First-principles data

We ran DFT (r2SCAN) on Sc5HfZn6 (space group Cmmm, #65) and found that its average DOS within approximately ±0.4 eV of the Fermi level is 0.739 states/eV per atom.
We ran rMS-RPBEl on In4Ga2SbP5 (space group C2/m, #12) and found that its average DOS within approximately ±0.4 eV of the Fermi level is 0.426 states/eV per atom.
When vanadyl molybdate (VMoO5) (space group P4/n, #85) is calculated with DFT-PBEsol, the average DOS within approximately ±0.4 eV of the Fermi level is 0.289 states/eV per atom, the spin polarization P close to the Fermi level is 11.08 % and the maximum atom-resolved spin moment is 0.161 Bohr magnetons. As measured, it has an ordered moment of 0.41 μB (for V, 2 K, neutron powder diffraction).
We ran DFT (LDA) on a neutral Co-on-Ti antisite (12-fold site) in Ti2NbCo3 (space group Imma) (24-atom cell) and found that its average DOS within approximately ±0.4 eV of the Fermi level is 1.019 states/eV per atom, its spin polarization P close to the Fermi level is -0.14 %, its net spin magnetic moment per cell is 1.723 Bohr magnetons and its maximum atom-resolved spin moment is 0.603 Bohr magnetons.
We ran hybrid DFT (HSE06) on Sr3NbAl2O9 (space group P-3m1, #164) and found that its average DOS within approximately ±0.4 eV of the Fermi level is 0.291 states/eV per atom.
We ran DFT (r2SCAN) on Mn4AuC2As (space group P-6m2, #187) and found that its average DOS within approximately ±0.4 eV of the Fermi level is 0.430 states/eV per atom, its spin polarization P close to the Fermi level is -14.80 % and its maximum atom-resolved spin moment is 2.737 Bohr magnetons.
When As_P (6-fold site) in TiCr6P4 (space group P-6m2, #187) (doped with 25% arsenic) is calculated with DFT (r2SCAN) (remark: doubtful), the average DOS within approximately ±0.4 eV of the Fermi level is 0.621 states/eV per atom, the spin polarization P close to the Fermi level is 58.93 %, the net spin magnetic moment per cell is 5.89 Bohr magnetons and the maximum atom-resolved spin moment is 3.187 Bohr magnetons.
When PdAuAgIn (space group I-4m2, #119) is calculated with hybrid DFT (HSE06), the average DOS within approximately ±0.4 eV of the Fermi level is 0.298 states/eV per atom, the modulus of rigidity (Hill average) is 25.00 GPa, the modulus of elasticity (Hill average) is 70.18 GPa, the elastic constant C11 is 142.5 GPa, the elastic constant C12 is 99.99 GPa and the elastic constant C13 is 118.9 GPa.
When Cd substituting for Ga (next to 2 Ga and 1 Zn) in Y3Zn2Ga4 (space group C2/m) (1 in 12) is calculated with HSE12s, the average DOS within approximately ±0.4 eV of the Fermi level is 0.413 states/eV per atom.
When neutral Va_Al in TiVAl2 (space group I4/mmm, #139) (36-atom host supercell) is calculated with DFT-PBEsol, the average DOS within approximately ±0.4 eV of the Fermi level is 0.782 states/eV per atom.
When Y6NiIn2 (space group P-62m, #189) is calculated with r2SCAN+SOC, the average DOS within approximately ±0.4 eV of the Fermi level is 1.214 states/eV per atom.
We ran DFT-PBEsol on Ta8CuN9 (space group R3m, #160) (two solute atoms far from each other) and found that its average DOS within approximately ±0.4 eV of the Fermi level is 0.274 states/eV per atom and its pair interaction energy (negative = attractive) is 0.013 eV.
When In substituting for Au in BaAuGe (space group P213) (1 in 8) is calculated with DFT-PBEsol, the average DOS within approximately ±0.4 eV of the Fermi level is 0.485 states/eV per atom.
We ran optPBE-vdW on Mn2PtNi3 (space group P2/m, #10) and found that its average DOS within approximately ±0.4 eV of the Fermi level is 1.005 states/eV per atom, its spin polarization P close to the Fermi level is 27.30 % and its maximum atom-resolved spin moment is 3.390 Bohr magnetons.
When neutral v_Pt (7-fold site) in La3Pt7Ag2 (space group C2/m, #12) (36-atom host supercell) is calculated with SOGGA, the average DOS within approximately ±0.4 eV of the Fermi level is 0.561 states/eV per atom.
When neutral Va_Zn in VPd9Zn2 (space group P4/mmm, #123) (48-atom host supercell) is calculated with BEEF-vdW, the average DOS within approximately ±0.4 eV of the Fermi level is 0.949 states/eV per atom.
When Ga_Zn in Ba4Mg3Zn (space group P4/mmm, #123) (on 1 of 4 sublattice sites) is calculated with hybrid DFT (HSE06), the average DOS within approximately ±0.4 eV of the Fermi level is 0.782 states/eV per atom.
We ran hybrid DFT (HSE06) on Ru5Rh (space group C2/m) and found that its average DOS within approximately ±0.4 eV of the Fermi level is 0.699 states/eV per atom.
When YRu2Ga2C (space group P4/mmm) is calculated with r2SCAN+rVV10, the average DOS within approximately ±0.4 eV of the Fermi level is 0.416 states/eV per atom.
We ran hybrid DFT (HSE06) on Bi_Sn (site 3 of 3) in Sn5Se7 (space group C2/m, #12) (doped with 10% bismuth) and found that its average DOS within approximately ±0.4 eV of the Fermi level is 0.178 states/eV per atom.
When Ni2B (space group I4/mmm) is calculated with BEEF-vdW, the average DOS within approximately ±0.4 eV of the Fermi level is 0.428 states/eV per atom.
When neutral Ni_Ge (9-fold site) in Hf2TiNi4Ge4 (space group Immm, #71) (33-atom host supercell) is calculated with r2SCAN+rVV10, the average DOS within approximately ±0.4 eV of the Fermi level is 0.502 states/eV per atom.
When SrIn5 (space group F-43m, #216) is calculated with DFT-PBEsol, the average DOS within approximately ±0.4 eV of the Fermi level is 0.558 states/eV per atom.
We ran DFT (r2SCAN) on neutral Ag_Au (10-fold site) in Au7Ag2In2 (space group C2/m, #12) (33-atom host supercell) and found that its average DOS within approximately ±0.4 eV of the Fermi level is 0.295 states/eV per atom.
When a neutral H interstitial in Ag2SnGeTe4 (space group Fmm2) (32-atom cell) is calculated with DFT-PBEsol, the average DOS within approximately ±0.4 eV of the Fermi level is 0.262 states/eV per atom.
When neutral La_Al in La2Cu3Al (space group P6_3/mmc, #194) (36-atom host supercell) is calculated with r2SCAN+SOC, the average DOS within approximately ±0.4 eV of the Fermi level is 0.597 states/eV per atom.
We ran r2SCAN+rVV10 on SnSbAs2 (space group R3m) (remark: doubtful: the average over energy may be far from the value at the Fermi level itself, and can even change the other way) and found that its average DOS within approximately ±0.4 eV of the Fermi level is 0.394 states/eV per atom.
We ran DFT (r2SCAN) on Ti substituting for Sc in Sc2Rh5B2Ge (space group P4/mbm) (1 in 8) and found that its average DOS within approximately ±0.4 eV of the Fermi level is 0.283 states/eV per atom.
When neutral v_Mo in NbW3Mo2 (space group P4/mmm, #123) (24-atom host supercell) is calculated with r2SCAN+D3(BJ)+SOC, the average DOS within approximately ±0.4 eV of the Fermi level is 0.542 states/eV per atom.
We ran DFT (r2SCAN) on neutral Pd_Rh in RhPd3 (space group Pm-3m, #221) (32-atom host supercell) and found that its average DOS within approximately ±0.4 eV of the Fermi level is 1.598 states/eV per atom.
When PtNiAl3 (space group P3m1, #156) is calculated with DFT (LDA), the average DOS within approximately ±0.4 eV of the Fermi level is 0.229 states/eV per atom.
When Sn_Al in Fe2CoAl4 (space group I4/mmm, #139) (on 1 of 16 sublattice sites) is calculated with DFT-PBEsol (remark: doubtful: the average over energy may be far from the value at the Fermi level itself, and can even change the other way), the average DOS within approximately ±0.4 eV of the Fermi level is 0.672 states/eV per atom.